Within DFT-HSE06, As substituting for O (site 1 of 5) in Ba2TiSnO6 [Pmm2] (1 in 24) is found to have a cell parameter a of 4.073 angstrom, a b lattice parameter of 8.061 angstrom, a unit-cell parameter c of 4.269 angstrom, a mean dopant–nearest-neighbour distance of 2.367 angstrom and a ΔV$_{atom}$/V$_{atom}$ of 4.233 %. Ba$_{2}$RuO$_{2}$Se$_{2}$(010) [#12] (4.0 Å film) was studied in DFT-HSE06, where its maximum local spin moment equals 1.211 Bohr magnetons. Within DFT-HSE06, YGa$_{2}$Sb [#123] is found to have an electronic density of states near the Fermi level (within about 0.4 eV) of 0.302 states/eV per atom. Sr$_{2}$CaAs$_{2}$O$_{8}$ [#166] was studied in MACE-MPA-0 (machine-learned potential), where its polycrystalline shear modulus in the Voigt-Reuss-Hill approximation equals 34.10 GPa, its polycrystalline Young's modulus (Hill) equals 90.62 GPa, its elastic modulus C$_{11}$ equals 132.5 GPa, its elastic modulus C$_{12}$ equals 54.92 GPa, its elastic modulus C$_{13}$ equals 58.71 GPa and its elastic modulus C$_{33}$ equals 198.7 GPa. A Ba atom occupying a K lattice site in K2HfNbO6 [Fm-3m, cubic] (site fraction 1/8) was studied in SevenNet-0 (machine-learned potential), where its substitution energy equals -4.55 eV. Within DFT-HSE06, a neutral Cu vacancy in CuAsSe [Pnma] (24-atom cell) is found to have an electronic density of states near the Fermi level (within about 0.4 eV) of 0.173 states/eV per atom. Within vdW-DF2, Zn13Al2 [R-3m] is found to have an electronic density of states near the Fermi level (within about 0.4 eV) of 0.292 states/eV per atom. Within DFT (LDA), an antimony-for-tin substitution in chalcopyrite CdSnAs$_{2}$ [#122] (1 in 8) (remark: doubtful) is found to have a substitution energy of 0.91 eV. Within vdW-DF3-opt1, the (010) surface of Ag2HgSiS3Te [Cm] (7.9 Å film) is found to have a conduction band minimum below the vacuum level of 4.58 eV. Within vdW-DF-cx, Ta substituting for W (site 1 of 3) in NbW3Se6Te2 [Pm] (1 in 6) (remark: doubtful: it includes the strain energy of another functional's geometry) is found to have a substitution energy of -0.78 eV. GeSi$_{3}$(110) [#122] (3.9 Å film, hydrogen-capped) was studied in DFT-HSE06, where its E$_{vac}$ − E$_{VBM}$ equals 5.46 eV. A tantalum-for-zirconium substitution in Zr$_{2}$In$_{9}$ [#164] (1 in 6) was studied in DFT-HSE06, where its electronic density of states near the Fermi level (within about 0.4 eV) equals 0.352 states/eV per atom. A cadmium-for-lutetium substitution in zircon LuVO$_{4}$ (1 in 8) was studied in DFT-r2SCAN, where its substitution energy equals 9.39 eV. Co$_{2}$Ni(110) [#139] (5.2 Å film) was studied in DFT-r2SCAN, where its magnetization M equals 1.52 Bohr magnetons per atom. Cs$_{2}$PoAt$_{6}$(111) [#225] (6.9 Å film) was studied in HISS, where its calculated E$_{g}$^dir equals 2.391 eV. Within rev-vdW-DF2, MgHN(110) [#40] (5.3 Å film) is found to have an E$_{vac}$ − E$_{VBM}$ of 4.56 eV. Within DFT-PBEsol, MgZnS2 [P-4m2] (under +1.5% of biaxial strain in the (001) plane) is found to have a cell parameter a of 3.940 angstrom and a unit-cell parameter c of 5.423 angstrom. Within PBEsol+DMFT, W$_{4}$Mo$_{4}$CoNi [#1] is found to have a long-time d-shell moment in the paramagnet (maximum over sites) of 0.954 Bohr magnetons, an instantaneous d-shell moment (maximum over sites) of 1.738 Bohr magnetons and a quasiparticle mass renormalisation of 1.597. Within DFT-r2SCAN, Sc$_{5}$Te$_{8}$ [#12] is found to have a cell parameter a of 13.67 angstrom, a b lattice parameter of 8.269 angstrom and a unit-cell parameter c of 9.794 angstrom. MgSc$_{2}$SnO$_{6}$(10$\bar{1}$0) [#164] (8.7 Å film) was studied in DFT-HSE06, where its surface energy γ equals 0.79 J m-2. Within WC, Al$_{2}$BAs$_{3}$(010) [#44] (22.8 Å film) (remark: doubtful: it includes the strain energy of another functional's geometry) is found to have a surface energy γ of 1.03 J m-2. The (100) surface of BaPd2SnSb [P4/nmm] (4.7 Å film) was studied in HISS, where its electronic density of states near the Fermi level (within about 0.2 eV) equals 0.594 states/eV per atom. Within r2SCAN+SOC, the (010) surface of In2Al3P4Sb [Cm] (6.1 Å film) (remark: doubtful: it includes the strain energy of another functional's geometry) is found to have a surface energy γ of 0.81 J m-2. scheelite-type KTcO4 [I41/a] was studied in DFT-PBEsol, where its volume equals 16.7 Å^3/atom. In experiments on it, the volume is 16.99 Å³/atom (diffraction). Y2WO6 [P42/mnm] was studied in DFT-HSE06, where its calculated largest energy gap near the Fermi level equals 4.057 eV and its calculated energy gap between occupied and unoccupied states equals 4.057 eV. Cd$_{2}$In$_{2}$O$_{5}$ [#160] was studied in HSEsol+SOC, where its calculated electronic band gap equals 1.48 eV. Within DFT-r2SCAN, La$_{2}$Ni$_{3}$PtSi$_{2}$Ge$_{2}$ [#24] is found to have a volume of 17.1 Å^3/atom. Within vdW-DF3-opt2, an indium-for-niobium substitution (6-fold site) in Nb$_{3}$B$_{2}$ [#127] (1 in 18) is found to have an electronic density of states near the Fermi level (within about 0.4 eV) of 0.365 states/eV per atom. Within TM, TaNb$_{12}$Sb$_{3}$ [#47] is found to have an electronic density of states near the Fermi level (within about 0.4 eV) of 0.766 states/eV per atom. Ti$_{3}$MoGa$_{2}$(110) [#123] (11.3 Å film) was studied in HSEsol, where its electronic density of states near the Fermi level (within about 0.2 eV) equals 0.547 states/eV per atom. A neutral missing selenium atom (site 3 of 3) in PdSe$_{6}$Cl$_{2}$ [#14] (36-atom cell) was studied in DFT-HSE06, where its calculated largest energy gap near the Fermi level equals 1.598 eV and its calculated energy gap between occupied and unoccupied states equals 1.598 eV. Within DFT-PBEsol, FeBi$_{2}$F$_{8}$(100) [#12] (9.3 Å film) is found to have a WF of 3.12 eV.